First-principles data

[rVV10] Sn5S9Se [P3m1], substitutional germanium impurity at the tin site (site 5 of 5), substitution level 1/15: computed maximum bandgap in the neighbourhood of the Fermi energy = 0.488 eV, computed ε(lowest unoccupied) − ε(highest occupied) = 0.488 eV
[HSE06] AuKRbSb [Ama2], neutral hydrogen interstitial defect, 32-atom host supercell: computed maximum bandgap in the neighbourhood of the Fermi energy = 0.801 eV, computed ε(lowest unoccupied) − ε(highest occupied) = 0.427 eV, M_tot per cell = 1 Bohr magnetons, largest local magnetic moment (spin contribution) = 0.153 Bohr magnetons
[revM11] Sr4GeS5 [I4], neutral vacant germanium site, 40-atom host supercell: computed maximum bandgap in the neighbourhood of the Fermi energy = 6.340 eV, computed ε(lowest unoccupied) − ε(highest occupied) = 6.340 eV
[r²SCAN+rVV10] HgCdMg2Te4 [I-4], neutral magnesium interstitial, 32-atom host supercell: computed maximum bandgap in the neighbourhood of the Fermi energy = 0.920 eV, computed ε(lowest unoccupied) − ε(highest occupied) = 0.920 eV
[PBEsol] SrAg6F8 [R-3]: computed maximum bandgap in the neighbourhood of the Fermi energy = 0.657 eV, computed ε(lowest unoccupied) − ε(highest occupied) = 0.657 eV
[HSE06] chalcopyrite CuBS2, substitutional tellurium impurity at the copper site, substitution level 1/8 (remark: doubtful: a hybrid seldom loses a moment, so this one has probably kept a false state from its start): computed maximum bandgap in the neighbourhood of the Fermi energy = 1.065 eV, computed ε(lowest unoccupied) − ε(highest occupied) = 0.000 eV, M_tot per cell = 0.000 Bohr magnetons, largest local magnetic moment (spin contribution) = 0.000 Bohr magnetons [measured: undoped CuBS2 (I-42d): band gap = 3.61 eV (powder, UV-Vis diffuse reflectance)]
[PBEsol] lithium thioantimonite [R-3], substitutional magnesium impurity at the antimony site, substitution level 1/4 (remark: doubtful: the moment doesn't fit the electron count, so bands are partly filled on this k-mesh): computed maximum bandgap in the neighbourhood of the Fermi energy = 1.946 eV, computed ε(lowest unoccupied) − ε(highest occupied) = 0.000 eV
[B1WC] SnSrS2 [Cm], substitutional barium impurity at the strontium site, 12.5% Ba doping: computed maximum bandgap in the neighbourhood of the Fermi energy = 1.124 eV, computed ε(lowest unoccupied) − ε(highest occupied) = 1.124 eV
[SOGGA] AlBiAg2S4 [Pmn2_1], substitutional mercury impurity at the silver site, substitution level 1/8: computed maximum bandgap in the neighbourhood of the Fermi energy = 0.750 eV, computed ε(lowest unoccupied) − ε(highest occupied) = 0.000 eV
[r2SCAN] GaInAs2 [Pmc2_1], neutral vacant gallium site, 32-atom host supercell: computed maximum bandgap in the neighbourhood of the Fermi energy = 0.425 eV, computed ε(lowest unoccupied) − ε(highest occupied) = 0.000 eV [measured: Ga0.5In0.5As (alloy): band gap = 0.8 eV (polycrystal, 100 K, direct, n = 5e16 to 2.5e18 cm-3, photoconductivity)]
[HSE06] Pd2CrO6, neutral chromium-on-palladium antisite defect in a sheet, 27-atom host supercell (remark: doubtful): computed maximum bandgap in the neighbourhood of the Fermi energy = 1.776 eV
[vdW-DF-C09] Sn3Ge5Se5Te3 [Cm]: computed maximum bandgap in the neighbourhood of the Fermi energy = 0.628 eV, computed ε(lowest unoccupied) − ε(highest occupied) = 0.628 eV
[r²SCAN+D3(BJ)] Ga2TeS [Cm], neutral vacant gallium site (site 1 of 6), 36-atom host supercell: computed maximum bandgap in the neighbourhood of the Fermi energy = 1.473 eV, computed ε(lowest unoccupied) − ε(highest occupied) = 0.000 eV
[vdW-DF-C09] TiSi7C8 [Cm], substitutional nitrogen impurity at the carbon site (site 6 of 8), substitution level 1/16 (remark: doubtful: the moment doesn't fit the electron count, so bands are partly filled on this k-mesh): computed maximum bandgap in the neighbourhood of the Fermi energy = 1.540 eV, computed ε(lowest unoccupied) − ε(highest occupied) = 0.000 eV
[HSE06] BaBPO5 [P3121], N substituting for O (next to 1 B and 1 P), 1 in 15: computed maximum bandgap in the neighbourhood of the Fermi energy = 4.692 eV, computed ε(lowest unoccupied) − ε(highest occupied) = 2.847 eV, M_tot per cell = 1 Bohr magnetons, largest local magnetic moment (spin contribution) = 0.548 Bohr magnetons
[HSE06] CsAlF4 [P-62m], Hg substituting for Al, 1 in 6: computed maximum bandgap in the neighbourhood of the Fermi energy = 4.811 eV, computed ε(lowest unoccupied) − ε(highest occupied) = 1.978 eV, M_tot per cell = 1 Bohr magnetons, largest local magnetic moment (spin contribution) = 0.351 Bohr magnetons